First-principles data

Crystal & Space group & Functional & Volume [Å³ per atom] & lab value \\
\hline
trigonal CaAgGa$_2$Al$_2$ & P$\bar{3}$m1 & DFT (r2SCAN) & 19.3 & - \\
half-Heusler HfPtGe & - & DFT (r2SCAN) & 19.3 & - \\
rhombohedral La$_3$Rh$_2$ & R$\bar{3}$ & DFT (r2SCAN) & 26.5 & - \\
monoclinic Y$_2$CoGa & P2$_1$/m & DFT (r2SCAN) & 22.3 & - \\
monoclinic Eu$_2$Fe$_2$Ge$_2$C & C2/m & DFT (r2SCAN) & 18.1 & - \\
tetragonal MgRh$_2$Si$_2$ & I4/mmm & DFT (r2SCAN) & 15.5 & - \\
tetragonal Ca$_2$Ag$_3$ZnGa$_4$ & P$\bar{4}$m2 & DFT (r2SCAN) & 20.2 & - \\
cubic LaGaF$_6$ & Fm$\bar{3}$m & DFT (r2SCAN) & 18.8 & - \\
orthorhombic Sc$_8$Ru$_2$Pd & Imm2 & DFT (r2SCAN) & 20.4 & - \\
monoclinic BiMgS$_2$Cl & C2/m & DFT (r2SCAN) & 23.1 & - \\
monoclinic Ca$_2$NpHfN$_4$ & P2/m & DFT (r2SCAN) & 14.1 & - \\
trigonal CaLa & P$\bar{3}$m1 & DFT (r2SCAN) & 41.1 & - \\
KF4 & P4/mbm & DFT (r2SCAN) & 16.4 & - \\
tetragonal TaNi$_4$ & I4/m & DFT (r2SCAN) & 11.7 & - \\
monoclinic KEuCuH$_4$ & P2$_1$/m & DFT (r2SCAN) & 15.5 & - \\
orthorhombic TiNb$_5$Rh$_6$ & Immm & DFT (r2SCAN) & 15.6 & - \\
RbSrInBr6 & P-31c & r²SCAN+rVV10 & 37.6 & - \\
La6CoIn2 & C2/m & DFT (r2SCAN) & 31.8 & - \\
orthorhombic Tl$_5$PS$_4$F$_2$ & Amm2 & r²SCAN+rVV10 & 25.0 & - \\
Cs2PbNb6Cl18 & R-3 & r²SCAN+rVV10 & 25.0 & volume = 25.16 Å³/atom (293 K, diffraction) \\
hexagonal Ti$_5$SiSb$_3$ & P6$_3$/mcm & DFT (r2SCAN) & 17.6 & - \\
triclinic C$_3$H$_7$N$_5$O$_6$ & P$\bar{1}$ & r²SCAN+rVV10 & 9.0 & volume = 9.56 Å³/atom (150 K, diffraction) \\
rhombohedral AcAmN$_2$ & R$\bar{3}$m & DFT (r2SCAN) & 18.1 & - \\
orthorhombic Mn$_2$Co$_3$Ge & Cmmm & DFT (r2SCAN) & 11.6 & - \\
Ba2Eu3Cu2Mn2O12 & I4/mmm & r²SCAN+U & 12.7 & volume = 12.66 Å³/atom (diffraction) \\
rhombohedral AuSb$_2$Te & R$\bar{3}$m & r²SCAN+rVV10 & 26.2 & - \\
C12H8Br2CoN4 & Pnnm & r²SCAN+rVV10 & 13.1 & - \\
orthorhombic Eu$_3$AsSe$_2$ & Immm & r²SCAN+rVV10 & 27.8 & - \\
tetragonal WRu$_2$P & P4/mmm & DFT (r2SCAN) & 13.4 & - \\
IrSe2 & Pnma & DFT (r2SCAN) & 19.9 & - \\
Ca8Ir2Sn & C2 & DFT (r2SCAN) & 31.4 & - \\
ErRh3B & Pm-3m & DFT (r2SCAN) & 14.3 & volume = 14.34 Å³/atom (diffraction) \\